| Compound | Space group | Case | Method | Modulus of elasticity in shear [GPa] | Modulus of elasticity [GPa] | experiment |
|---|---|---|---|---|---|---|
| thallium vanadium molybdenum sulfide TlVMo3S8 | P-6m2 | - | r2SCAN+rVV10 | 24 | 61 | - |
| Nb4Hg intermetallic | R-3m | - | r2SCAN | 33 | 93 | - |
| scandium tin fluoride Sc2SnF8 | Immm | - | r2SCAN+rVV10 | 29 | 73 | - |
| AsClCu | P-3m1 | - | r2SCAN+rVV10 | 17.2 | 44.9 | - |
| gadolinium rhodium boride GdRh3B2 | P6/mmm | - | r2SCAN | 68.5 | 186 | - |
| NiIn3 intermetallic | P4/nmm | no spin | r2SCAN | 20 | 55 | - |
| Hf4SnB2Te | P-6m2 | - | r2SCAN | 86 | 211 | - |
| Cr3MnZnB5 | Cmcm | - | r2SCAN | 156 | 371 | - |
| GdCu4Al | Cmmm | - | r2SCAN | 55 | 143 | - |
| sodium copper beryllium phosphide Na2CuBe3P3 | P63mc | - | r2SCAN+rVV10 | 42 | 104 | - |
| BeCO3 | P3121 | - | r2SCAN+rVV10 | 72 | 174 | - |
| C14 MoBe2 | P63/mmc | - | r2SCAN | 163 | 387 | - |
| V2SnSb3 | Cmcm | - | r2SCAN | 41 | 103 | - |
| cesium sodium zirconium oxide CsNaZrO3 | Cmcm | - | r2SCAN+rVV10 | 24 | 63 | - |
| sodium rhenium oxide NaReO4 | P-43m | - | PBE | 7.7 | 21 | - |
| IrAu4Zn5 | P4mm | - | r2SCAN | 29 | 82 | - |
| titanium beryllium silicide TiBeSi | P63/mmc | - | r2SCAN | 110 | 263 | - |
| CaRh2B2 | Fddd | - | PBE | 53 | 143 | - |
| HfHg | Pm-3m | - | r2SCAN | 42 | 114 | - |
| orthorhombic BaBr2 | - | - | r2SCAN | 11 | 28 | - |
| CSZr2 | P-6m2 | - | r2SCAN | 117 | 286 | - |
| CoNi3Be4 intermetallic | P4/mmm | - | r2SCAN | 140 | 341 | - |
| CsAsTeO6 | Imma | - | r2SCAN | 105 | 253 | - |
| chromium silicide Cr3Si | Pm-3n | - | PBE | 154.9 | 384 | shear modulus = 137 GPa, Young's modulus = 351 GPa |
| niobium cobalt carbide NbCoC | Pnma | - | r2SCAN | 147.2 | 382 | - |
| barium ruthenium silicide BaRuSi | P4/nmm | - | r2SCAN | 17 | 40 | - |
| scandium copper germanide Sc3Cu4Ge2 | P-62m | no spin | r2SCAN | 64 | 161 | - |
| beta-SrCN2 | R-3m | - | r2SCAN | 13 | 36 | - |
| CrB2 | R-3m | - | r2SCAN | 252 | 585 | CrB2 (P6/mmm): shear modulus = 175 GPa (single crystal, 300 K, rectangular parallelepiped resonance), Young's modulus = 422.5 GPa (single crystal, 300 K, rectangular parallelepiped resonance) |
| Ni2OsIr3 intermetallic | P4/mmm | - | r2SCAN | 175 | 441 | - |
| YRu2P2 | I4/mmm | - | r2SCAN | 107.3 | 266 | - |
| WIr | P4/mmm | - | r2SCAN | 211 | 529 | - |